We ran PBEsol on Al₂CoNb (I4̄m2) and found that its density is 6.037 g/cm³, its mean distance to the nearest neighbour is 2.692 Å, its lattice constant a is 3.806 Å, its lattice constant c is 7.814 Å and its mean distance from the Co site to its 12 nearest neighbours is 2.715 Å.
When M'-TaYO₄ (started as Pc) is calculated with PBEsol, the formation energy is -3.34 eV/atom. As measured, TaYO4 (P2/c) has a formation enthalpy of -2067 kJ/mol (M' monoclinic, powder, 298 K, oxide melt solution calorimetry with literature oxide enthalpies).
We ran LDA on Mo2SSeTe2 (P3m1) and found that its formation energy is -0.53 eV/atom.
We ran LDA on NbSi₃C₂Ge₂ (P3m1) (remark: doubtful: it includes the strain energy of another functional's geometry) and found that its formation energy is 0.15 eV/atom.
We ran MEAM (force field) on B2 AlPt (+1.5% biaxial strain in the (001) plane, other dimensions held) (remark: without LO-TO splitting) and found that its highest zone-center phonon is 337 cm-1.
We ran MACE-MPA-0 (machine-learned potential) on Sc3In2N5 (I4/mmm) (-0.75% biaxial strain in the (110) plane) and found that its energy relative to the unstrained cell is 1.380 meV/atom and its mean in-plane stress, positive in tension is -2.476 GPa.
We ran WC on YScInN3 (P3m1) and found that its electron effective mass is 0.46 m_e.
We ran HSE06@PBE on In2GaAlO6 (R3) and found that its calculated smallest direct gap is 3.491 eV.
We ran rVV10 on WMoTe₄ (C2/m) (-1.5% uniaxial strain along [010]) and found that its volume is 26.4 Å³/atom.
When Ni₆GeSi₅ (Pmm2) (-3.6% biaxial strain in the (001) plane) is calculated with PBEsol (remark: doubtful), the energy relative to the unstrained cell is 30.75 meV/atom.
We ran LDA on GeBi₂Te₄ (R3̄m) and found that its bulk modulus is 41 GPa.
When Ba₃GeS₄ (Pm3̄m) is calculated with MACE-MPA-0 (machine-learned potential), the volume is 30.9 Å³/atom.